DFT results

[PBEsol] HfGeO4 (Cmmm, orthorhombic), (001)-plane biaxial strain: +1%: lowest zone-center optical phonon frequency (negative if imaginary) = 139.5 cm⁻¹
[MACE-MPA-0+D3(BJ) (machine-learned potential)] trigonal Se (P3121), +1.6% biaxial strain in the (11-20) plane: volume per atom = 29.0 A^3/atom [expt.: unstrained Se (P3221): volume = 27.10 Å³/atom (diffraction)]
[HSE06] LaHf2Zn3In6 (C2/m, monoclinic): volume per atom = 21.6 A^3/atom
[N12] Hf2RuAl3 (R-3m, rhombohedral): lowest zone-center optical phonon frequency (negative if imaginary) = 69.11 cm⁻¹
[PET-OMat-S (machine-learned potential)] AlB4N5 (Imm2, orthorhombic), under 6 GPa: volume per atom = 6.7 A^3/atom
[PET-OMat-S (machine-learned potential)] Pb2HgS2Se (P1, triclinic): volume per atom = 28.3 A^3/atom
[MACE-MPA-0 (machine-learned potential)] Cu2AlGa3O8 (R-3m): bulk elastic modulus = 152 GPa
[HSE06] Ba2LaZrO6 (C2/m), -2.4% uniaxial strain along [010], other dimensions held: electronic DOS in a window of about ±0.2 eV centered on the Fermi energy = 0.769 states/eV per atom, energy relative to the unstrained structure = 4.914 meV per atom, σ (uniaxial, tension positive) = -4.104 GPa